strontium potassium thallium oxide (Sr2K3TlO4) [Cm] by rVV10 -> bulk modulus B 27 GPa
intermetallic TiNbAl4 [F-43m] by rev-vdW-DF2 -> average volume per atom 15.8 Å3/atom
Ga5N3P2 [R-3m] by HSE -> calculated E_gap 0.00 eV
zirconium manganese sulfide (ZrMn2S6) [P-3m1] by r2SCAN+rVV10 (remark: without LO-TO splitting) -> highest optical phonon frequency at Γ 381 cm⁻¹
lanthanum tantalum oxide (LaTaO4) [Cmc21], [010] axis strained uniaxially by +2% by GGA-PBEsol -> static dielectric constant κ 47.1 [lab value: unstrained LaTaO4 (monoclinic P21/c): static permittivity 21.2 (ceramic, 300 K, infrared reflectivity fit)]
sodium aluminum telluride (NaAlTe2) [R-3m] by GGA-PBEsol (remark: doubtful: the gap is so narrow that the bands may be inverted) -> electron band mass 0.28 m₀
intermetallic CoAu5 [Cmmm] by LDA (remark: not the ground state) -> D(E) averaged from about 0.2 eV below to about 0.2 eV above E_F 1.197 states/eV per atom, electron spin polarization in an energy window around E_F -74.15 %, maximum atom-resolved spin moment 1.682 μB
In3GaTe2SeS [Cm] by LDA -> average volume per atom 30.1 Å3/atom